Calculated properties

Formula  Symmetry  System  Method  Remark  Result  measured
rhombohedral C2 Er1 Nb1  R-3m  -  LDA (VWN)  -  computed band gap 0.0 eV  -
cubic cesium lithium chromate  F-43m  -3% biaxial strain in the (111) plane  PET-MAD-S 1.6 (machine-learned potential)  without LO-TO splitting  highest zone-center phonon frequency 952 cm-1  -
trigonal Fe1 Ni2 O3  P-3m1  +0.8% biaxial strain in the (10-10) plane  vdW-DF-C09  not the ground state  net magnetic moment 1.1 μB/atom  -
cristobalite-type boron arsenate  -  -1.5% biaxial strain in the (110) plane  HSE06@PBE  -  computed band gap 6.5 eV  -
rhombohedral Ga1 Mn2 Ni4 Pb1  R-3m  -  LDA  doubtful: it includes the strain energy of another functional's geometry  formation energy 0.0 eV/atom  -
ThCr2Si2-type LaCo2P2  I4/mmm  -  GGA-PBE  doubtful: it includes the strain energy of another functional's geometry  formation energy -1.0 eV/atom  -
LaGa3  Pm-3m  -  PET-OMat-S (machine-learned potential)  -  Poisson's ratio (Hill average) 0.295; longitudinal speed of sound in a polycrystal 3.898 km/s; transverse speed of sound in a polycrystal 2.101 km/s; elastic Debye temperature 247.5 K  -
hexagonal Ge1 Si1  P63/mmc  -  GGA-PBEsol  -  mean Fermi velocity 11.67 10⁵ m/s; energy relative to the P-6m2 structure 255.4 meV/atom  -
Cu4O2SeS  P2  -2.25% biaxial strain in the (001) plane  GGA-PBEsol  doubtful  mean in-plane stress, positive in tension -2.471 GPa  -
TiWO5  Pmn21  +0.5% biaxial strain in the (010) plane  PET-OMat-S (machine-learned potential)  -  energy relative to the unstrained cell 0.914 meV/atom; mean in-plane stress, positive in tension 2.107 GPa  -
orthorhombic Cl3 In1 Tl2  Cmmm  -  WC  -  volume 27 Å³/atom  -
tetragonal Mg1 Re1 S6 Sr2  I4/m  -  GGA-PBE  -  volume 22 Å³/atom  -
orthorhombic Ge2 Si2 Ta1 Ti1  F222  on the lattice of ZrTiGe2Si2  LAK  -  density of states within about 0.2 eV of the Fermi level 0.314 states/eV per atom  -
tetragonal Bi1 Nb1 O8 Si2  I-4m2  +1.5% uniaxial strain along [001]  PET-OMat-S (machine-learned potential)  -  volume 12 Å³/atom  -
MnFeNi2  Pmmm  -  GGA-PBEsol  -  lattice constant a 2.477 Å; lattice constant b 3.534 Å; lattice constant c 4.949 Å; density 8.745 g/cm³; mean distance to the nearest neighbour 2.458 Å  -
3R-copper indium oxide  -  +1% biaxial strain in the (0001) plane  GGA-PBE  -  lattice constant a 3.381 Å; lattice constant c 17.37 Å; density 6.093 g/cm³; mean distance to the nearest neighbour 1.939 Å; shortest distance from In to its first shell of neighbours 2.216 Å; longest distance from In to its first shell of neighbours 2.216 Å  unstrained CuInO2 (delafossite, R-3m): a = 3.292, c = 17.388 Å
tetragonal Cu1 O4 Sn2 Zn1  P4/nmm  on the lattice of CdSn2ZnO4  r²SCAN+D3(BJ)  doubtful  net magnetic moment 0.0 μB/atom  -
orthorhombic As1 Ga1 In2 Sb2  Imm2  -  PET-OMAD-S+D3(BJ) (machine-learned potential)  -  elastic Debye temperature 209.0 K  -
trigonal Al3 As1 P2  P3m1  +0.75% biaxial strain in the (10-10) plane  GW (G₀W₀@LDA)  -  computed band gap 1.8 eV  -
rhombohedral silver nitrate  R-3c  -  mBJ  -  hole mass (harmonic mean over directions) 3.148 m_e  -
HfGeSi2O8  P2/m  -  WC  -  mean electron effective mass 0.56 m_e  -
monoclinic Nb1 Re1 S2 Se2  Cm  -  rev-vdW-DF2  -  formation energy -0.9 eV/atom  -
tetragonal In1 N6 Sc5  P4/mmm  -  r²SCAN  -  computed band gap 0.5 eV  -
monoclinic Hf1 Pt1 S4  P2/m  -  rev-vdW-DF2  doubtful  hole mass (harmonic mean over directions) 0.607 m_e  -
rhombohedral Fe1 In1 O3  R32  -  r²SCAN  not the ground state  net magnetic moment 1.0 μB/atom  -
cubic Al2 Li1 Pt1  Fm-3m  -  LDA  -  lowest optical phonon at the zone centre (negative if imaginary) 198.3 cm⁻¹  -
trigonal Nb1 P2 Ta1  P3m1  -  GGA-PBE  -  density 8.429 g/cm³; mean distance to the nearest neighbour 2.490 Å; lattice constant a 3.596 Å; lattice constant c 17.72 Å; mean distance from the P site to its 6 nearest neighbours 2.552 Å  -
rhombohedral Li2 Nb1 O6 Ta1  R3  -1.6% uniaxial strain along [0001]  GGA-PBE  -  lattice constant a 5.211 Å; lattice constant c 13.74 Å; density 5.918 g/cm³; mean distance to the nearest neighbour 1.942 Å; shortest distance from Ta to its first shell of neighbours 1.915 Å; longest distance from Ta to its first shell of neighbours 2.101 Å  -
rhombohedral C3 Pb2 Si3 Sn2  R3m  -  rev-vdW-DF2  -  formation energy 0.3 eV/atom  -
zinc-blende GaP  F-43m  -  r²SCAN  without LO-TO splitting  highest zone-center phonon frequency 362 cm-1  highest zone-centre phonon 364.8 cm⁻¹ (far-infrared ellipsometry)
In6Ga6TeS2Se9  P31m  -  PBE+D3(BJ)  -  volume 27 Å³/atom  -
Mo2 S1 Te3  -  2D sheet  HSE06@PBE  -  computed band gap 1.5 eV  -